Compound & Space group & Case & Method & Remark & Computed bandgap energy [eV] & observed \\
\hline
orthorhombic AsN$_2$F$_5$ & Immm, no. 71 & - & GW (G0W0@HSE06) & - & 10.55 & - \\
trigonal Sn$_4$TeS$_7$ & P3m1, no. 156 & ε$_{biax}$ = +3% in the (0001) plane & evGW0@r2SCAN & - & 1.74 & - \\
Pb3ZnSe2Te2 & R-3m & - & HSE06 & - & 0.45 & - \\
tetragonal Pt$_5$PdZn$_4$ & P4/mmm, no. 123 & - & revTPSS & - & 0.00 & - \\
Pt2Ga & P63/mmc & - & HSE06 & - & 0.00 & - \\
monoclinic CeAs$_5$ & P2$_1$/m, no. 11 & at a pressure of 3 GPa & HISS & - & 0.00 & - \\
monoclinic Bi$_3$SbV$_4$O$_{16}$ & P2, no. 3 & - & revM06 & - & 4.86 & - \\
tetragonal Ca$_2$MgAg$_4$Al$_3$ & P-4m2, no. 115 & - & HSE06 & - & 0.00 & - \\
monoclinic Ba$_2$BiTaO$_6$ & C2/m, no. 12 & ε$_{biax}$ = +3% in the (010) plane & GLLB-SC & - & 4.29 & Ba2BiTaO6 (R-3): band gap = 3.2 eV (film, 40 nm, optical absorption) \\
monoclinic GaAl$_4$B$_3$P$_8$ & Cm, no. 8 & - & r2SCAN & - & 1.07 & - \\
CrMoO6 & P4/mmm & at 7.5 GPa & WC & - & 0.00 & - \\
tetragonal MoRh$_4$ & I4/mmm, no. 139 & - & HSE06 & - & 0.00 & - \\
tetragonal Y$_2$NiO$_4$ & I4/mmm, no. 139 & - & PBEsol+DMFT & - & 1.08 & - \\
monoclinic BiInSb$_2$Te$_6$ & C2, no. 5 & ordered, space group Imm2, 67% unlike pairs & HSE06 & - & 0.00 & - \\
rhombohedral In$_2$Al$_5$Sb$_6$As & R3m, no. 160 & - & WC & doubtful: the gap is so narrow that the bands may be crossed or inverted & 0.04 & - \\
triclinic CuAgN$_2$C$_2$O$_2$ & P-1, no. 2 & - & rev-vdW-DF2 & - & 1.76 & - \\
BaVMnP2 & I-4m2 & -1.5% biaxial strain in the (001) plane & HSE06 & doubtful & 0.00 & - \\
cubic RhLi$_7$ & Fm-3m, no. 225 & - & HSE06 & - & 0.00 & - \\
tetragonal Rb$_2$TiBrCl$_5$ & I4mm, no. 107 & - & HSE06 & - & 3.18 & - \\
trigonal Ti$_3$Co$_3$Cu$_4$ & P3m1, no. 156 & - & PBEsol & - & 0.00 & - \\
monoclinic CsCuAs & C2/m, no. 12 & ε$_{biax}$ = -1.5% in the (100) plane & r2SCAN+D3(BJ) & - & 0.00 & - \\
cubic LiLuNiPb & F-43m, no. 216 & +1.5% (001) biaxial strain, out-of-plane dimension fixed & PBE0-1/3 & - & 0.95 & - \\
beta-gallium mononitride & - & - & PBEsol & - & 1.72 & band gap = 3.3 eV (zincblende, 0 K) \\
Zr5Mn4Ru & P4/mmm & on the lattice of Nb5Mn4Ru & mBEEF & - & 0.00 & - \\